Al2GaN3 (P-3m1) by PBEsol => Hill shear modulus 196.1 GPa, isotropic Young's modulus in the Voigt–Reuss–Hill (VRH) scheme 467.4 GPa, elastic stiffness c11 569.9 GPa, elastic stiffness c12 118.1 GPa, elastic stiffness c13 70.23 GPa
cubic YLu<sub>3</sub>Ni<sub>4</sub>Sb<sub>4</sub> (P-43m) by PBEsol => Hill shear modulus 66.18 GPa, isotropic Young's modulus in the Voigt–Reuss–Hill (VRH) scheme 164.1 GPa, maximum phonon frequency at Γ (simulation cell) 218.6 cm-1, ΔE<sub>mix</sub> vs. F-43m LuNiSb and F-43m YNiSb 1.671 meV/atom, ν<sub>H</sub> 0.240, longitudinal sound speed in the polycrystalline material 4.566 km/s
tetragonal ordered Ta<sub>0.5</sub>Nb<sub>0.5</sub>C (P-4m2) by PET-OMAD-S (machine-learned potential) => Hill shear modulus 63.81 GPa, isotropic Young's modulus in the Voigt–Reuss–Hill (VRH) scheme 174.6 GPa, elastic stiffness c11 317.8 GPa, elastic stiffness c12 156.8 GPa, elastic stiffness c13 187.7 GPa, elastic stiffness c33 280.1 GPa
Ru4TiAl3 (Im-3m) by MACE-MPA-0 (machine-learned potential) => Hill shear modulus 114.3 GPa, isotropic Young's modulus in the Voigt–Reuss–Hill (VRH) scheme 285.3 GPa, maximum phonon frequency at Γ (simulation cell) 312.2 cm-1, ΔE<sub>mix</sub> vs. Pm-3m RuAl and Pm-3m RuTi -17.26 meV/atom, ν<sub>H</sub> 0.248, longitudinal sound speed in the polycrystalline material 6.553 km/s
B2NAs (P-4m2) by PET-OMAD-S (machine-learned potential) => Hill shear modulus 127.2 GPa, isotropic Young's modulus in the Voigt–Reuss–Hill (VRH) scheme 313.7 GPa, elastic stiffness c11 327.8 GPa, elastic stiffness c12 84.60 GPa, elastic stiffness c13 151.7 GPa, elastic stiffness c33 342.3 GPa
cubic Na<sub>2</sub>S, -2% biaxial strain in the (001) plane by PBEsol => Hill shear modulus 18.92 GPa, isotropic Young's modulus in the Voigt–Reuss–Hill (VRH) scheme 47.76 GPa, strain energy 4.033 meV/atom, mean in-plane stress (negative in compression) -1.308 GPa, ν<sub>H</sub> 0.262
rhombohedral ordered ZnSe<sub>0.5</sub>Te<sub>0.5</sub> (R3m) by PBEsol => Hill shear modulus 25.73 GPa, isotropic Young's modulus in the Voigt–Reuss–Hill (VRH) scheme 67.03 GPa, elastic stiffness c11 96.35 GPa, elastic stiffness c12 38.58 GPa, elastic stiffness c13 33.64 GPa
hexagonal TaWMoP<sub>3</sub> (P-6) by PET-OMAD-S (machine-learned potential) => Hill shear modulus 114.4 GPa, isotropic Young's modulus in the Voigt–Reuss–Hill (VRH) scheme 292.1 GPa, elastic stiffness c11 293.8 GPa, elastic stiffness c12 132.3 GPa, elastic stiffness c13 186.9 GPa, elastic stiffness c33 428.1 GPa
cubic BeWO<sub>4</sub> (F-43m) by PBEsol => Hill shear modulus 28.18 GPa, isotropic Young's modulus in the Voigt–Reuss–Hill (VRH) scheme 76.26 GPa, ν<sub>H</sub> 0.353, longitudinal sound speed in the polycrystalline material 5.917 km/s, shear sound speed (polycrystalline) 2.819 km/s
trigonal WTaCSi (P3m1) by PET-MAD-S 1.6 (machine-learned potential) => Hill shear modulus 143.0 GPa, isotropic Young's modulus in the Voigt–Reuss–Hill (VRH) scheme 356.3 GPa, elastic stiffness c11 375.7 GPa, elastic stiffness c12 109.3 GPa, elastic stiffness c13 183.9 GPa, elastic stiffness c33 416.7 GPa
rhombohedral NaInO<sub>2</sub> (R-3m) by PBEsol => Hill shear modulus 58.31 GPa, isotropic Young's modulus in the Voigt–Reuss–Hill (VRH) scheme 146.2 GPa, elastic stiffness c11 221.8 GPa, elastic stiffness c12 74.73 GPa, elastic stiffness c13 44.77 GPa
cubic perovskite KMgF<sub>3</sub> by PBEsol => Hill shear modulus 47.95 GPa, isotropic Young's modulus in the Voigt–Reuss–Hill (VRH) scheme 118.5 GPa, elastic stiffness c11 142.1 GPa, elastic stiffness c12 41.03 GPa, elastic stiffness c44 46.29 GPa, ν<sub>H</sub> 0.236; vs observed: shear modulus = 48.86 GPa (cubic perovskite, 298 K, Hill average of single-crystal elastic constants, ultrasonic pulse), C11 = 138.5 GPa (298 K, ultrasonic pulse superposition), C12 = 43.6 GPa, C44 = 49.83 GPa, Poisson's ratio = 0.234 (perovskite, single crystal, 298 K, Hill average of single-crystal constants, ultrasonic pulse)
pyrite FeS2 (Pa-3) by PBEsol => Hill shear modulus 151.8 GPa, isotropic Young's modulus in the Voigt–Reuss–Hill (VRH) scheme 356.6 GPa, elastic stiffness c11 455.6 GPa, elastic stiffness c12 46.19 GPa, elastic stiffness c44 124.1 GPa; vs observed: shear modulus = 132.5 GPa (pyrite, isotropic polycrystalline average), Young's modulus = 286.8 GPa (pyrite, 298 K, average value), C11 = 361 GPa (cubic, single crystal), C12 = 30.8 GPa (pyrite, single crystal, 298 K), C44 = 105.5 GPa (pyrite, single crystal)
B2 TiRu, at 9 GPa by PET-OMAD-S (machine-learned potential) => Hill shear modulus 117.2 GPa, isotropic Young's modulus in the Voigt–Reuss–Hill (VRH) scheme 303.2 GPa, elastic stiffness c11 453.2 GPa, elastic stiffness c12 140.7 GPa, elastic stiffness c44 96.52 GPa, ν<sub>H</sub> 0.294
tetragonal NiIr<sub>3</sub> (P4/mmm) by PET-OMat-S (machine-learned potential) => Hill shear modulus 168.7 GPa, isotropic Young's modulus in the Voigt–Reuss–Hill (VRH) scheme 424.7 GPa, elastic stiffness c11 547.4 GPa, elastic stiffness c12 155.1 GPa, elastic stiffness c13 212.0 GPa, elastic stiffness c33 403.0 GPa
cubic NaZn<sub>3</sub> (Pm-3m) by PBEsol => Hill shear modulus 18.03 GPa, isotropic Young's modulus in the Voigt–Reuss–Hill (VRH) scheme 47.66 GPa, elastic stiffness c11 61.01 GPa, elastic stiffness c12 36.44 GPa, elastic stiffness c44 23.32 GPa, ν<sub>H</sub> 0.322
ZnHgSe2 (P-4m2) by PBEsol => Hill shear modulus 19.60 GPa, isotropic Young's modulus in the Voigt–Reuss–Hill (VRH) scheme 52.79 GPa, maximum phonon frequency at Γ (simulation cell) 202.2 cm-1, ΔE<sub>mix</sub> vs. F-43m ZnSe and F-43m HgSe 17.18 meV/atom, ν<sub>H</sub> 0.347, longitudinal sound speed in the polycrystalline material 3.480 km/s
tetragonal ordered LiZn<sub>0.5</sub>Cd<sub>0.5</sub>As (P-4m2) by PBEsol => Hill shear modulus 37.31 GPa, isotropic Young's modulus in the Voigt–Reuss–Hill (VRH) scheme 91.66 GPa, maximum phonon frequency at Γ (simulation cell) 347.9 cm-1, ΔE<sub>mix</sub> vs. F-43m LiZnAs and F-43m LiCdAs 7.463 meV/atom, ν<sub>H</sub> 0.229, longitudinal sound speed in the polycrystalline material 4.563 km/s
ZrSiO4 (I41/amd) by PET-OMAD-S (machine-learned potential) => Hill shear modulus 99.41 GPa, isotropic Young's modulus in the Voigt–Reuss–Hill (VRH) scheme 257.9 GPa, elastic stiffness c11 389.8 GPa, elastic stiffness c12 63.07 GPa, elastic stiffness c13 144.3 GPa, elastic stiffness c33 448.8 GPa; vs observed: shear modulus = 109.3 GPa (single crystal, 295 K, Voigt-Reuss-Hill average of measured adiabatic elastic constants), Young's modulus = 165 GPa (zircon, ceramic, 298 K), C11 = 426.8 GPa (single crystal, 295 K, adiabatic), C12 = 69.2 GPa (zircon), C13 = 149.5 GPa (zircon, single crystal, nonmetamict), C33 = 489.6 GPa (zircon)
rhombohedral CaMgSi<sub>2</sub>O<sub>6</sub> (R-3) by PBEsol => Hill shear modulus 77.70 GPa, isotropic Young's modulus in the Voigt–Reuss–Hill (VRH) scheme 195.1 GPa, elastic stiffness c11 360.7 GPa, elastic stiffness c12 90.90 GPa, elastic stiffness c13 32.64 GPa; vs observed: CaMgSi2O6 (Ca-pyroxene, C2/c): shear modulus = 67 GPa; CaMgSi2O6 (diopside, C2/c): Young's modulus = 160.3 GPa
ZnTe (F-43m) by PBEsol => Hill shear modulus 24.45 GPa, isotropic Young's modulus in the Voigt–Reuss–Hill (VRH) scheme 63.24 GPa, elastic stiffness c11 72.13 GPa, elastic stiffness c12 40.43 GPa, elastic stiffness c44 32.69 GPa, ν<sub>H</sub> 0.293; vs observed: shear modulus = 23.5 GPa, Young's modulus = 60 GPa (polycrystal, 298 K), C11 = 71.3 GPa (cubic), C12 = 40.7 GPa (cubic), C44 = 31.1 GPa (cubic, single crystal, 298 K), Poisson's ratio = 0.3 (isotropic average of measured elastic constants)
cubic ScCuSn (F-43m) by PET-MAD-S 1.6 (machine-learned potential) => Hill shear modulus 52.61 GPa, isotropic Young's modulus in the Voigt–Reuss–Hill (VRH) scheme 130.9 GPa, elastic stiffness c11 149.5 GPa, elastic stiffness c12 53.04 GPa, elastic stiffness c44 55.75 GPa, ν<sub>H</sub> 0.244
rock-salt CaS, +1.6% biaxial strain in the (001) plane by PBEsol => Hill shear modulus 39.61 GPa, isotropic Young's modulus in the Voigt–Reuss–Hill (VRH) scheme 95.86 GPa, strain energy 5.130 meV/atom, mean in-plane stress (negative in compression) 2.223 GPa, ν<sub>H</sub> 0.210
hcp Mg by PET-OMAD-S (machine-learned potential) => Hill shear modulus 19.65 GPa, isotropic Young's modulus in the Voigt–Reuss–Hill (VRH) scheme 49.76 GPa, elastic stiffness c11 62.88 GPa, elastic stiffness c12 25.17 GPa, elastic stiffness c13 18.91 GPa, elastic stiffness c33 67.66 GPa; vs observed: shear modulus = 16.7 GPa (polycrystal, 99.9+% purity), Young's modulus = 44.7 GPa (isotropic), C11 = 59.28 GPa (hcp, single crystal, 298 K, adiabatic), C12 = 26.12 GPa (hexagonal, single crystal, 298 K), C13 = 21.7 GPa (experimental value quoted from the AIP Handbook), C33 = 61.64 GPa (single crystal, 298 K, adiabatic, ultrasonic pulse)